Calculated properties

| crystal | space group | theory | cell volume per atom [Å³/atom] | measured |
|---|---|---|---|---|
| Sc4GeTe4 | C2/m, #12 | r²SCAN+rVV10 | 26.6 | - |
| Fe5Ir4 intermetallic | I4/mmm, #139 | r2SCAN | 13.2 | - |
| Ca3Co2O7 | Cmc21 | r²SCAN+U | 10.9 | - |
| Zr3Ga2 intermetallic | P4/mbm, #127 | r2SCAN | 20.0 | volume = 19.94 Å³/atom (diffraction) |